Simulation summary

Formula	Space group	Case	Functional	Remark	Result	observed
Au2S	Pn-3m	-	SevenNet-0+D3(BJ) (machine-learned potential)	-	volume 24.3 Å³/atom	volume 21.09 Å³/atom (diffraction)
18R-zinc sulphide	-	-	mBJ	-	mean electron effective mass 0.27 m_e	ZnS (phase not stated): electron mass 0.28 m_e (300 K)
rock-salt vanadium carbide	-	under an applied pressure of 6 GPa	GGA-PBEsol	without LO-TO splitting	highest zone-center phonon frequency 588 cm-1	-
LiAlSn$_{2}$O$_{6}$	No. 146	-	rigid-ion Morse (force field)	-	elastic constant C44 56.80 GPa; Poisson's ratio (Hill average) 0.313; longitudinal speed of sound in a polycrystal 6.796 km/s; transverse speed of sound in a polycrystal 3.547 km/s; elastic Debye temperature 538.6 K	-
ordered Ga$_{0.6}$Al$_{0.4}$N	No. 119	-	PET-MAD-S 1.6 (machine-learned potential)	-	volume 11.0 Å³/atom	-
ordered W$_{0.5}$Mo$_{0.5}$Te$_{2}$	No. 187	(0001)-plane biaxial strain: -0.75%	GLLB-SC	-	hole mass (harmonic mean over directions) 0.531 m_e	-
WC-type VN	P-6m2	-	GGA-PBEsol	without LO-TO splitting	highest zone-center phonon frequency 609 cm-1	-
InPGe	No. 194	-	GGA-PBEsol	-	density 5.755 g/cm³; mean distance to the nearest neighbour 2.724 Å; lattice constant a 4.337 Å; lattice constant c 7.738 Å; mean distance from the P site to its 3 nearest neighbours 2.504 Å	-
NaMgAs	No. 129	(001)-plane biaxial strain: +2.4%	GGA-PBE	-	lowest optical phonon at the zone centre (negative if imaginary) 56.41 cm⁻¹	-
ordered Sn$_{0.5}$Si$_{0.5}$O$_{2}$	No. 82	-	GGA-PBEsol	doubtful	hole mass (harmonic mean over directions) 4.486 m_e	-
gamma-dicalcium silicate	No. 62	-	r2SCAN meta-GGA	-	lattice constant a 11.23 Å; lattice constant b 6.766 Å; lattice constant c 5.088 Å; density 2.960 g/cm³; mean distance to the nearest neighbour 1.831 Å; shortest distance from Ca to another atom 2.296 Å	a = 11.211, b = 6.753, c = 5.074 Å (diffraction, on the paper's own axes), density 2.99 g/cm³ (calcio-olivine, typical value for natural mineral)
Al$_{2}$NP	No. 160	(0001)-plane biaxial strain: +2.4%	GGA-PBEsol	-	volume 15.5 Å³/atom	-
Co$_{4}$AgCu$_{3}$	No. 139	uniaxial strain ∥ [001]: +2.4%, transverse dimensions constant	DFT-LDA	-	density of states within about 0.2 eV of the Fermi level 1.052 states/eV per atom; spin polarisation near the Fermi level -72.71 %; largest spin moment on one atom 1.776 μB	-
rock-salt zinc oxide	No. 225	(111)-plane biaxial strain: -2%	PW91	-	calculated band gap 0.82 eV	unstrained ZnO (phase not stated): band gap 3.44 eV (4 K, direct)
SrHfO$_{3}$ (strontium hafnate)	No. 127	-	GGA-PBEsol	-	calculated smallest direct gap 3.806 eV	SrHfO3 (Pnma): band gap 6.1 eV (film, spectroscopic ellipsometry)
ordered Cd$_{0.75}$Zn$_{0.25}$S	No. 215	-	GGA-PBEsol	-	bulk modulus 65 GPa	-
Ti2Ag	I4/mmm	+2% biaxial strain in the (001) plane, other dimensions held	GGA-PBEsol	-	calculated band gap 0.00 eV	-
PdNi$_{3}$GeSi$_{3}$	No. 6	-	SevenNet-l3i5 (machine-learned potential)	-	formation energy -0.46 eV/atom	-
Mo$_{2}$Ru	No. 225	-	DFT-LDA	-	density of states within about 0.2 eV of the Fermi level 1.142 states/eV per atom; mean Fermi velocity 4.146 10⁵ m/s	-
rock-salt lead telluride	-	uniaxial strain ε = -1% along [001]	GGA-PBE	-	volume 35.1 Å³/atom	unstrained PbTe (Fm-3m): volume 33.61 Å³/atom (298 K, diffraction)
Li$_{2}$NiZrO$_{4}$	No. 12	uniaxial strain ε = -2.4% along [010]	GGA-PBE	-	lattice constant a 10.07 Å; lattice constant b 3.064 Å; lattice constant c 5.215 Å; density 4.761 g/cm³; mean distance to the nearest neighbour 2.064 Å; shortest distance from Ni to its first shell of neighbours 2.114 Å	-
ScInGa$_{2}$Al$_{2}$N$_{6}$	No. 8	(100)-plane biaxial strain: +0.5%	r2SCAN meta-GGA	-	longest distance from Ga to its first shell of neighbours 2.022 Å; strain normal to the (100) plane -0.427 %	-
TaNb$_{2}$AsO$_{10}$	No. 6	-	GGA-PBE	-	shortest distance from O to its first shell of neighbours 1.711 Å; longest distance from O to its first shell of neighbours 1.931 Å	-
ordered Ga$_{0.5}$Al$_{0.5}$N	No. 156	(0001)-plane biaxial strain: +0.5%	PET-OMat-S (machine-learned potential)	-	volume 11.3 Å³/atom	-
Sc2RuBiO6	R3	+0.75% biaxial strain in the (0001) plane	GGA-PBE	-	strain normal to the (0001) plane -0.983 %	-
Cu$_{4}$CoNiSn$_{2}$	No. 38	uniaxial strain ε = +2.4% along [001]	DFT-LDA	-	density of states within about 0.2 eV of the Fermi level 0.571 states/eV per atom; energy relative to the unstrained cell 3.120 meV/atom; uniaxial stress, positive in tension 3.137 GPa	-
ordered Ga$_{0.2}$Al$_{0.8}$Sb	No. 8	(100)-plane biaxial strain: +2.4%	GGA-PBE	-	calculated smallest direct gap 0.487 eV	Ga0.2Al0.8Sb (alloy, F-43m): band gap 1.49 eV (300 K, cast ingot, p-type 8.6e17 to 2.8e18 cm-3, optical)
PtAgCu$_{2}$	No. 166	uniaxial strain ε = +1.6% along [0001]	PET-OMAD-S (machine-learned potential)	-	volume 13.9 Å³/atom	-
ScInO3	Cm	-	GGA-PBEsol	without LO-TO splitting	highest zone-center phonon frequency 647 cm-1	-
WMoSSe$_{3}$	No. 156	-	PBE+D3(BJ)	-	calculated smallest direct gap 1.484 eV	-
InScS$_{3}$	No. 194	-	DFT-LDA	-	formation energy -1.38 eV/atom	-
AlNbO4	I41/a	-	r2SCAN meta-GGA	-	mean electron effective mass 1.91 m_e	-